When orthorhombic WLaN₃ (Cmcm, no. 63) is calculated with DFT-PBEsol, the average high-frequency dielectric constant is 8.529 and the n∞ (orientational average) is 2.920.
When cubic CoVGe (F4̄3m, no. 216) is calculated with DFT-PBEsol (remark: doubtful), the average high-frequency dielectric constant is 28.00, the average κL at 300 K is 29.79 W/(m K), the lattice thermal conductivity (κxx + κyy + κzz)/3 at 300 K with one isotope per element is 31.52 W/(m K) and the n∞ (orientational average) is 5.292.
We ran DFT-PBEsol on rhombohedral Ba₂SeTe (R3̄m, no. 166) and found that its average high-frequency dielectric constant is 5.945, its n∞ (orientational average) is 2.438 and its birefringence Δn (ne − no) is -0.009.
When trigonal AlPSnS (P3m1, no. 156) is calculated with DFT (LDA) (remark: doubtful), the average high-frequency dielectric constant is 9.712 and the n∞ (orientational average) is 3.116.
When tetragonal TaLiNaCsS₄ (I4̄, no. 82) is calculated with DFT-PBEsol, the average high-frequency dielectric constant is 4.212, the n∞ (orientational average) is 2.052 and the birefringence Δn (ne − no) is 0.047.
We ran DFT-PBEsol on orthorhombic PtSr₂O₄ (Cmmm, no. 65) (constrained to the Ca₂PtO₄ lattice) (remark: doubtful) and found that its average high-frequency dielectric constant is 4.436 and its n∞ (orientational average) is 2.106.
When monoclinic NaHSe (P2₁/m, no. 11) is calculated with EV93, the average high-frequency dielectric constant is 3.425 and the n∞ (orientational average) is 1.851.
When alpha-ZnP2 (P43212) (+1% biaxial strain in the (001) plane) is calculated with r2SCAN+D3(BJ), the average high-frequency dielectric constant is 9.002 and the n∞ (orientational average) is 3.000. In the lab, unstrained ZnP2 (P41212) shows a refractive index of 3.28 (single crystal, at 632.8 nm, in the basal plane, 293 K).
When tetragonal Cd₂KCsCl₄Br₂ (I4/mmm, no. 139) is calculated with DFT-r2SCAN, the average high-frequency dielectric constant is 3.241, the n∞ (orientational average) is 1.800 and the birefringence Δn (ne − no) is 0.051.
We ran DFT-r2SCAN on triclinic AlInS₂ (P1̄, no. 2) (remark: doubtful) and found that its average high-frequency dielectric constant is 7.951 and its n∞ (orientational average) is 2.820.
When Fr4CuBr3 (Cmmm) is calculated with DFT-r2SCAN, the average high-frequency dielectric constant is 2.965 and the n∞ (orientational average) is 1.722.
When tetragonal AlAgTe₂ (I4̄2d, no. 122) is calculated with DFT-PBEsol (remark: doubtful), the average high-frequency dielectric constant is 9.122 and the n∞ (orientational average) is 3.020.
We ran DFT-PBEsol on monoclinic Pb₂SrRb₂Se₄ (C2/m, no. 12) (remark: doubtful) and found that its average high-frequency dielectric constant is 6.391 and its n∞ (orientational average) is 2.528.
When monoclinic CdZnSr₂O₂Te₂ (Cm, no. 8) is calculated with r2SCAN+D3(BJ), the average high-frequency dielectric constant is 5.329 and the n∞ (orientational average) is 2.308.
When BaCa2SrNb2O9 (P-3m1) is calculated with DFT-r2SCAN, the average high-frequency dielectric constant is 3.684, the n∞ (orientational average) is 1.919 and the birefringence Δn (ne − no) is -0.173.
We ran DFT-PBEsol on tetragonal Ba₄H₄At₃Cl (I4mm, no. 107) and found that its average high-frequency dielectric constant is 4.848, its n∞ (orientational average) is 2.202 and its birefringence Δn (ne − no) is 0.005.
We ran DFT-PBEsol on monoclinic TiGaAl₃O₈ (Cm, no. 8) and found that its average high-frequency dielectric constant is 3.941 and its n∞ (orientational average) is 1.985.
When Mg3ZnTi2O8 (R-3m) is calculated with r2SCAN+D3(BJ), the average high-frequency dielectric constant is 3.831, the n∞ (orientational average) is 1.957 and the birefringence Δn (ne − no) is -0.063.
When NaLi2H3I2ClBr3 (P1) is calculated with DFT-PBEsol, the average high-frequency dielectric constant is 3.074 and the n∞ (orientational average) is 1.753.
We ran r2SCAN+D3(BJ)-ATM on monoclinic Sc₂SiGeO₇ (Cm, no. 8) (biaxial ε∥ = -1.5%, (001) plane) and found that its average high-frequency dielectric constant is 3.454 and its n∞ (orientational average) is 1.859.
When monoclinic Bi₂Ba₂S₅ (C2/m, no. 12) is calculated with r2SCAN+D3(BJ)-ATM, the average high-frequency dielectric constant is 8.433 and the n∞ (orientational average) is 2.904.
We ran AM05 on rhombohedral CdMgSrAs₂O₈ (R3, no. 146) and found that its average high-frequency dielectric constant is 3.514, its n∞ (orientational average) is 1.875 and its birefringence Δn (ne − no) is -0.024.
We ran r2SCAN+D4 on 8H-ZnS (biaxial ε∥ = +0.8%, (112̄0) plane) and found that its average high-frequency dielectric constant is 5.421 and its n∞ (orientational average) is 2.328. As measured, unstrained ZnS (F-43m) has a refractive index of 2.364 (at 600 nm, minimum deviation in a prism). As measured, unstrained ZnS (ZnS type) has an electronic permittivity of 5.07.
When tetragonal Cs₄Sr₄P₂BiAs (I4mm, no. 107) is calculated with DFT-PBEsol (remark: doubtful), the average high-frequency dielectric constant is 6.459 and the n∞ (orientational average) is 2.541.